{"formula": "VOF3", "sg": "I41/a, no. 88", "case": "temperature: 300", "xc": "Boltzmann equation in r2SCAN", "r2SCAN direction-averaged lattice thermal conductivity κL at room temperature [W/(m·K)]": 0.95, "r2SCAN BTE phonon thermal conductivity κph in the direction of poorest heat conduction at room temperature [W/(m·K)]": 0.61, "κL,max/κL,min at room temperature (r2SCAN, BTE)": 1.82, "r2SCAN BTE mode-averaged phonon linewidth normalized by frequency at room temperature [%]": 4.30, "fractional contribution of intermode tunnelling to κph at room temperature from the phonon Boltzmann equation in r2SCAN [%]": 44.00}
{"formula": "zinc-blende ZnO", "case": "temperature: 300", "expt.": "ZnO (P63mc): thermal conductivity 60 W/(m K) (300 K)", "xc": "Boltzmann equation in r2SCAN", "r2SCAN direction-averaged lattice thermal conductivity κL at room temperature [W/(m·K)]": 53.2, "r2SCAN BTE phonon thermal conductivity κph in the direction of poorest heat conduction at room temperature [W/(m·K)]": 53.15, "κL,max/κL,min at room temperature (r2SCAN, BTE)": 1.00, "r2SCAN BTE mode-averaged phonon linewidth normalized by frequency at room temperature [%]": 0.72, "fractional contribution of intermode tunnelling to κph at room temperature from the phonon Boltzmann equation in r2SCAN [%]": 0.50}
{"formula": "CdS", "sg": "R3m", "case": "temperature: 300", "expt.": "CdS (P63mc): thermal conductivity 0.16 W/(cm K) (283 K)", "xc": "Boltzmann equation in r2SCAN", "r2SCAN direction-averaged lattice thermal conductivity κL at room temperature [W/(m·K)]": 10.4, "r2SCAN BTE phonon thermal conductivity κph in the direction of poorest heat conduction at room temperature [W/(m·K)]": 10.30, "κL,max/κL,min at room temperature (r2SCAN, BTE)": 1.02, "r2SCAN BTE mode-averaged phonon linewidth normalized by frequency at room temperature [%]": 0.80, "fractional contribution of intermode tunnelling to κph at room temperature from the phonon Boltzmann equation in r2SCAN [%]": 1.76}
{"formula": "Ca2Te7O16", "sg": "C2", "case": "temperature: 300", "xc": "Boltzmann equation in r2SCAN", "r2SCAN direction-averaged lattice thermal conductivity κL at room temperature [W/(m·K)]": 0.70, "r2SCAN BTE phonon thermal conductivity κph in the direction of poorest heat conduction at room temperature [W/(m·K)]": 0.57, "κL,max/κL,min at room temperature (r2SCAN, BTE)": 1.50, "r2SCAN BTE mode-averaged phonon linewidth normalized by frequency at room temperature [%]": 6.51, "fractional contribution of intermode tunnelling to κph at room temperature from the phonon Boltzmann equation in r2SCAN [%]": 56.45}
{"formula": "alpha-CsSb", "case": "temperature: 300", "xc": "Boltzmann equation in r2SCAN", "r2SCAN direction-averaged lattice thermal conductivity κL at room temperature [W/(m·K)]": 0.25, "r2SCAN BTE phonon thermal conductivity κph in the direction of poorest heat conduction at room temperature [W/(m·K)]": 0.19, "κL,max/κL,min at room temperature (r2SCAN, BTE)": 1.94, "r2SCAN BTE mode-averaged phonon linewidth normalized by frequency at room temperature [%]": 4.60, "fractional contribution of intermode tunnelling to κph at room temperature from the phonon Boltzmann equation in r2SCAN [%]": 29.00}
{"formula": "CoZn3S4", "sg": "P-43m, no. 215", "case": "temperature: 300", "xc": "Boltzmann equation in r2SCAN", "remark": "without scattering by spins", "r2SCAN direction-averaged lattice thermal conductivity κL at room temperature [W/(m·K)]": 38.1, "r2SCAN BTE phonon thermal conductivity κph in the direction of poorest heat conduction at room temperature [W/(m·K)]": 38.06, "κL,max/κL,min at room temperature (r2SCAN, BTE)": 1.00}
{"formula": "BeGeS2Cl2", "sg": "I41/a, no. 88", "case": "temperature: 300", "xc": "Boltzmann equation in r2SCAN", "r2SCAN direction-averaged lattice thermal conductivity κL at room temperature [W/(m·K)]": 0.99, "r2SCAN BTE phonon thermal conductivity κph in the direction of poorest heat conduction at room temperature [W/(m·K)]": 0.84, "κL,max/κL,min at room temperature (r2SCAN, BTE)": 1.26, "r2SCAN BTE mode-averaged phonon linewidth normalized by frequency at room temperature [%]": 2.50, "fractional contribution of intermode tunnelling to κph at room temperature from the phonon Boltzmann equation in r2SCAN [%]": 26.00}
{"formula": "Y4O4S3", "sg": "Amm2, no. 38", "case": "temperature: 300", "xc": "Boltzmann equation in r2SCAN", "r2SCAN direction-averaged lattice thermal conductivity κL at room temperature [W/(m·K)]": 7, "r2SCAN BTE phonon thermal conductivity κph in the direction of poorest heat conduction at room temperature [W/(m·K)]": 3.83, "κL,max/κL,min at room temperature (r2SCAN, BTE)": 2.50, "r2SCAN BTE mode-averaged phonon linewidth normalized by frequency at room temperature [%]": 1.43, "fractional contribution of intermode tunnelling to κph at room temperature from the phonon Boltzmann equation in r2SCAN [%]": 3.75}